Computed values

Compound, Symmetry, System, observed, Functional, Remark, Result
chalcopyrite cadmium germanium diphosphide, -, +3% isotropic strain within the (001) plane, "unstrained CdGeP2 (I-42d): a = 5.741, c = 10.775 Å; unstrained CdGeP2 (chalcopyrite, I-42d): density = 4.48 g/cm³", DFT-HSE06, -, lattice constant a 5.934 Å; lattice constant c 10.45 Å; density 4.457 g/cm³; mean distance to the nearest neighbour 2.412 Å; shortest distance from Cd to its first shell of neighbours 2.609 Å; longest distance from Cd to its first shell of neighbours 2.609 Å
As5P, -, 2D slab, -, DFT-PBEsol, -, lattice constant a 3.635 Å; lattice constant b 13.23 Å; mean distance to the nearest neighbour 2.414 Å; height between the outermost atoms 2.602 Å
Ti6Fe2Co3Ir, I4mm, -1.5% isotropic strain within the (110) plane, -, DFT-PBEsol, -, lattice constant a 4.189 Å; lattice constant c 17.57 Å; density 8.277 g/cm³; mean distance to the nearest neighbour 2.538 Å; shortest distance from Ir to its first shell of neighbours 2.589 Å; longest distance from Ir to its first shell of neighbours 2.605 Å
ZrCo6Ge4Si2, P-6m2, +3% isotropic strain within the (0001) plane, -, DFT-r2SCAN, -, lattice constant a 5.124 Å; lattice constant c 7.477 Å; density 7.730 g/cm³; mean distance to the nearest neighbour 2.396 Å; shortest distance from Zr to its first shell of neighbours 2.547 Å; longest distance from Zr to its first shell of neighbours 3.172 Å
tetragonal InTe, I4/mcm, +2.4% uniaxial strain along [001], "unstrained InTe (B37, I4/mcm): a = 8.444, c = 7.136 Å; unstrained InTe (tetragonal, I4/mcm): density = 6.29 g/cm³", DFT-r2SCAN, -, lattice constant a 8.547 Å; lattice constant c 7.384 Å; density 5.970 g/cm³; mean distance to the nearest neighbour 3.042 Å; shortest distance from Te to its first shell of neighbours 2.841 Å; longest distance from Te to its first shell of neighbours 2.841 Å
Au7Ag2In2, C2/m, -, -, DFT-r2SCAN, -, lattice constant a 9.197 Å; lattice constant b 9.818 Å; lattice constant c 5.346 Å; density 14.26 g/cm³; mean distance to the nearest neighbour 2.773 Å; β of the conventional cell 118.4 °
NpIn3, Pm-3m, -, -, DFT-PBEsol, -, lattice constant a 4.554 Å; density 10.22 g/cm³; mean distance to the nearest neighbour 3.220 Å
Nb2Al, I4/mmm, -, Nb2Al (P42/mnm): density = 6.87 g/cm³, DFT-r2SCAN, -, lattice constant a 3.449 Å; lattice constant c 8.786 Å; density 6.762 g/cm³; mean distance to the nearest neighbour 2.844 Å
V2FeCo3, C2, -, -, DFT-PBEsol, -, lattice constant a 4.287 Å; lattice constant b 7.595 Å; lattice constant c 4.271 Å; density 8.432 g/cm³; mean distance to the nearest neighbour 2.453 Å; β of the conventional cell 108.7 °
MoTaS4, P-6m2, -, -, r²SCAN+rVV10, -, lattice constant a 3.254 Å; lattice constant c 12.33 Å; density 5.950 g/cm³; mean distance to the nearest neighbour 2.437 Å; shortest distance from Mo to its first shell of neighbours 2.422 Å; longest distance from Mo to its first shell of neighbours 2.422 Å
BaPbTa2O6, P4/mmm, -, -, DFT-r2SCAN, -, lattice constant a 4.077 Å; lattice constant c 8.158 Å; density 9.827 g/cm³; mean distance to the nearest neighbour 2.206 Å
Nb5Ir7, Pmm2, under 8 GPa pressure, -, DFT-r2SCAN, -, lattice constant a 2.800 Å; lattice constant b 13.59 Å; lattice constant c 4.790 Å; density 16.48 g/cm³; mean distance to the nearest neighbour 2.729 Å; shortest distance from Ir to its first shell of neighbours 2.703 Å
ScHfCoZn, P4mm, "AFM, alternating (100) planes", -, DFT-PBEsol, -, lattice constant a 3.209 Å; lattice constant c 6.343 Å; density 8.841 g/cm³; mean distance to the nearest neighbour 2.717 Å
CsCuAs, C2/m, -1.5% isotropic strain within the (100) plane, -, DFT-r2SCAN, -, lattice constant a 14.19 Å; lattice constant b 4.106 Å; lattice constant c 6.645 Å; density 4.874 g/cm³; strain normal to the (100) plane 1.153 %
V2CoIrSi2, P-4m2, +1% uniaxial strain along [110], -, DFT-HSE06, -, lattice constant a 3.907 Å; lattice constant c 11.12 Å; density 8.010 g/cm³; mean distance to the nearest neighbour 2.379 Å; shortest distance from Co to its first shell of neighbours 2.340 Å; longest distance from Co to its first shell of neighbours 2.360 Å
bismuth tungsten oxide (Bi2WO6), Aea2, -3% isotropic strain within the (001) plane, "Bi2WO6 (Aea2): a = 5.461 Å (nanostructure, powder XRD, on the paper's own axes); unstrained Bi2WO6 (Pca21): density = 9.5 g/cm³", DFT-HSE06, -, lattice constant a 5.326 Å; lattice constant b 16.18 Å; lattice constant c 5.605 Å; density 9.594 g/cm³; mean distance to the nearest neighbour 1.963 Å; shortest distance from O to its first shell of neighbours 1.782 Å
Ta7Cu6, R-3m, +1% biaxial strain in the (0001) plane, -, DFT-r2SCAN, -, lattice constant a 5.010 Å; lattice constant c 27.14 Å; density 13.91 g/cm³; mean distance to the nearest neighbour 2.581 Å; shortest distance from Cu to its first shell of neighbours 2.459 Å; longest distance from Cu to its first shell of neighbours 3.031 Å
vanadium(II) sulfide (VS), Pnma, -, "a = 5.854, b = 3.31, c = 5.825 Å (diffraction, on the paper's own axes); VS (phase not stated): density = 4.89 g/cm³ (specific gravity)", DFT-r2SCAN, -, lattice constant a 5.846 Å; lattice constant b 3.209 Å; lattice constant c 5.764 Å; density 5.099 g/cm³; mean distance to the nearest neighbour 2.323 Å; shortest distance from S to its first shell of neighbours 2.323 Å
UCoGa5, P4/mmm, +1% axial strain in the [001] direction, "unstrained UCoGa5 (HoCoGa5 type, P4/mmm): a = 4.236, c = 6.728 Å (diffraction); unstrained UCoGa5 (HoGa5Co type, P4/mmm): density = 8.88 g/cm³ (single crystal, X-ray density, X-ray diffraction)", DFT-r2SCAN, -, lattice constant a 4.191 Å; lattice constant c 6.694 Å; density 9.119 g/cm³; mean distance to the nearest neighbour 2.595 Å; shortest distance from Co to its first shell of neighbours 2.457 Å; longest distance from Co to its first shell of neighbours 2.457 Å
TlSe-type InGaSe2, I4/mcm, -, "a = 8.051, c = 6.317 Å (X-ray diffraction)", DFT-r2SCAN, -, lattice constant a 8.121 Å; lattice constant c 6.329 Å; density 5.450 g/cm³; mean distance to the nearest neighbour 2.616 Å; shortest distance from Ga to its first shell of neighbours 2.433 Å; longest distance from Ga to its first shell of neighbours 2.433 Å
Mn3Ge, P6_3/mmc, under 12 GPa pressure, "Mn3Ge (hexagonal DO19, P63/mmc) at ambient pressure: a = 5.36, c = 4.32 Å", DFT-PBEsol, -, lattice constant a 4.999 Å; lattice constant c 4.040 Å; density 9.018 g/cm³; mean distance to the nearest neighbour 2.443 Å; shortest distance from Ge to its first shell of neighbours 2.500 Å; longest distance from Ge to its first shell of neighbours 2.508 Å
TaCo4Au, F-43m, ferromagnetic configuration, -, DFT-PBEsol, -, lattice constant a 6.626 Å; density 14.01 g/cm³; mean distance to the nearest neighbour 2.476 Å
MnCoSe2, P-4m2, -, -, rVV10, doubtful, lattice constant a 3.767 Å; lattice constant c 5.568 Å; density 5.712 g/cm³; mean distance to the nearest neighbour 2.391 Å
Ti2NbVO8, P2/m, +1% isotropic strain within the (001) plane, -, DFT-r2SCAN, -, lattice constant a 4.687 Å; lattice constant b 3.024 Å; lattice constant c 9.218 Å; density 4.671 g/cm³; mean distance to the nearest neighbour 1.929 Å; shortest distance from V to its first shell of neighbours 2.000 Å
Pd2In3, P-3m1, +2.4% isotropic strain within the (0001) plane, "unstrained Pd2In3 (D5_13 type, P-3m1): a = 4.53, c = 5.5 Å", DFT-r2SCAN, -, lattice constant a 4.670 Å; lattice constant c 5.482 Å; density 8.938 g/cm³; mean distance to the nearest neighbour 2.748 Å; shortest distance from Pd to its first shell of neighbours 2.732 Å; longest distance from Pd to its first shell of neighbours 3.136 Å
Fe2Co4Pd, R3m, -, -, DFT-PBEsol, -, lattice constant a 2.551 Å; lattice constant c 42.43 Å; density 9.457 g/cm³; mean distance to the nearest neighbour 2.448 Å
YGa4, P2_1/m, -, -, DFT-PBEsol, -, lattice constant a 4.102 Å; lattice constant b 4.152 Å; lattice constant c 11.42 Å; density 6.380 g/cm³; mean distance to the nearest neighbour 2.534 Å; β of the conventional cell 100.2 °
Ba2Zn7Cd, P-4m2, -, -, DFT-r2SCAN, -, lattice constant a 4.534 Å; lattice constant c 11.07 Å; density 6.164 g/cm³; mean distance to the nearest neighbour 2.824 Å; shortest distance from Ba to its first shell of neighbours 3.481 Å; longest distance from Ba to its first shell of neighbours 3.935 Å
Ti3Nb2V2N7, R3m, at 20 GPa, -, DFT-r2SCAN, -, lattice constant a 2.941 Å; lattice constant c 50.98 Å; density 6.907 g/cm³; mean distance to the nearest neighbour 2.067 Å; shortest distance from Nb to its first shell of neighbours 2.158 Å; longest distance from Nb to its first shell of neighbours 2.174 Å
Ni3Pd3AgBi, Amm2, spin polarisation off, -, DFT-PBEsol, -, lattice constant a 3.924 Å; lattice constant b 7.853 Å; lattice constant c 7.450 Å; density 11.75 g/cm³; mean distance to the nearest neighbour 2.645 Å
BeAg2SiTe3S, P1, -, -, DFT-PBEsol, -, lattice constant a 5.929 Å; lattice constant b 6.091 Å; lattice constant c 6.849 Å; density 5.591 g/cm³; mean distance to the nearest neighbour 2.342 Å
Pt3AuSn8, R-3, at 6 GPa, -, DFT-r2SCAN, -, lattice constant a 9.156 Å; lattice constant c 11.21 Å; density 10.61 g/cm³; mean distance to the nearest neighbour 2.651 Å; shortest distance from Pt to its first shell of neighbours 2.635 Å; longest distance from Pt to its first shell of neighbours 2.673 Å